Calculated properties

## HfSe2, sheet
PW91 results
enthalpy of formation: -1.39 eV/atom

## BiSb3SeTe5 (space group Cm), +2.4% biaxial strain in the (010) plane
HSE06@PBE results
remark: doubtful: the gap is so narrow that the bands may be crossed or inverted
computed Eg: 0.05 eV

## wurtzite cadmium monosulfide (space group #186)
PET-OMat-S (machine-learned potential) results
volume per atom: 26.2 Å³ per atom
experiment: volume 25.12 Å³/atom (diffraction)

## trigonal PbGe2S3 (space group #164)
PET-MAD-S 1.6 (machine-learned potential) results
isotropic shear modulus μ (Hill approximation): 36.31 GPa
VRH-averaged elastic modulus E: 90.86 GPa
elastic stiffness constant C11: 104.9 GPa
elastic stiffness constant C12: 29.77 GPa
elastic stiffness constant C13: 45.88 GPa
elastic stiffness constant C33: 95.29 GPa

## cubic tritin tetranitride (space group #220)
MACE-MPA-0 (machine-learned potential) results
isotropic shear modulus μ (Hill approximation): 39.65 GPa
VRH-averaged elastic modulus E: 106.3 GPa
elastic stiffness constant C11: 136.1 GPa
elastic stiffness constant C12: 98.96 GPa
elastic stiffness constant C44: 65.49 GPa
ν (Hill average): 0.341
experiment: Sn3N4 (γ, spinel, Fd-3m): shear modulus 64 GPa (nanoindentation)

## orthorhombic Cr2ZrTiN4 (space group #25)
MACE-MPA-0 (machine-learned potential) results
enthalpy of formation: -1.06 eV/atom

## hexagonal lutetium monosulfide (space group #194)
r2SCAN+D3(BJ) results
enthalpy of formation: -2.13 eV/atom
experiment: LuS (Fm-3m): formation enthalpy -416.6 kJ/mol, or -2.159 eV/atom (powder, 298 K, Knudsen effusion mass spectrometry with Gibbs-Duhem integration)

## orthorhombic SnSi2O6 (space group #21), using the GeSi2O6 cell parameters
PBEsol results
mean nearest-neighbour (NN) spacing: 1.634 Å
mean distance between the tin site and the 4 closest atoms: 1.919 Å

## ScNbS4 (space group I-4m2), at 3 GPa
PBEsol results
a-axis lattice constant: 4.881 Å
unit-cell edge length c: 10.05 Å
ρ: 3.692 g/cm³
mean nearest-neighbour (NN) spacing: 2.420 Å
mean distance between the scandium site and the 6 closest atoms: 2.470 Å

## orthorhombic digallium tetrachloride (space group #52), under biaxial strain of -1.5% in the (001) plane
PBEsol results
remark: doubtful
hole effective mass mh* harmonically averaged over directions: 2.430 m_e

## rhombohedral MgMnO2 (space group #166)
WC results
remark: not the ground state
magnetic moment per atom: 1.25 μB/atom

## rhombohedral RbLi6BiO6 (space group #166)
PBE results
remark: without LO-TO splitting
highest-frequency Γ mode without LO–TO splitting: 540 1/cm

## cubic zinc monoxide (space group #216)
PBE+D3 results
total energy per atom referenced to the wurtzite (B4) structure: 6.54 meV per atom

## tetragonal Fe6PtPd5 (space group #123), under uniaxial strain of -1.6% in the [100] direction
EAM (force field) results
volume per atom: 13.2 Å³ per atom

## tetragonal ZrHfO4 (space group #115), under biaxial strain of +1% in the (001) plane
PBE results
remark: without LO-TO splitting
highest-frequency Γ mode without LO–TO splitting: 619 1/cm

## tetragonal RuPtNiAl3 (space group #99)
MACE-MPA-0 (machine-learned potential) results
wavenumber of the lowest-lying optical phonon at the Brillouin zone centre (negative if imaginary): 83.64 1/cm

## monoclinic Ni4Si3Ge (space group #6), under biaxial strain of -2.4% in the (010) plane
PBEsol results
longest Ge–X distance (X = first-shell neighbor): 2.732 Å
out-of-plane strain normal to (010): 3.183 %

## Ba4Zr2SnPbO12 (space group I4/mmm), +1.12% shear strain between [110] and [001]
PBEsol results
computed Eg: 1.29 eV

## tetragonal Sc2AlN3 (space group #139)
PBEsol results
isotropic shear modulus μ (Hill approximation): 166.3 GPa
VRH-averaged elastic modulus E: 397.5 GPa
elastic stiffness constant C11: 445.4 GPa
elastic stiffness constant C12: 69.49 GPa
elastic stiffness constant C13: 129.9 GPa
elastic stiffness constant C33: 408.0 GPa

## β-pyrochlore CsOs2O6, under 12 GPa
r2SCAN+D3(BJ)+SOC results
D(E) averaged from about 0.4 eV below to about 0.4 eV above EF: 0.523 states/eV per atom

## cubic AgZn (space group #221), using the MnZn cell parameters
PBEsol results
mean nearest-neighbour (NN) spacing: 2.547 Å
mean distance between the silver site and the 8 closest atoms: 2.547 Å

## ScGaSb2 (space group R-3m)
r2SCAN+rVV10 results
D(E) averaged from about 0.2 eV below to about 0.2 eV above EF: 0.548 states/eV per atom
Fermi-surface average of vF: 6.356 10⁵ m/s

## trigonal Zr4In2CN (space group #164)
PBEsol results
enthalpy of formation: -1.02 eV/atom

## orthorhombic SrPbTi2O6 (space group #25), +4.5% shear, axes [001] and [100]
r2SCAN results
static dielectric constant: 75.8
experiment: unstrained SrPbTi2O6 (alloy, P4mm): static permittivity 813 (298 K, dielectric measurement at 100 Hz)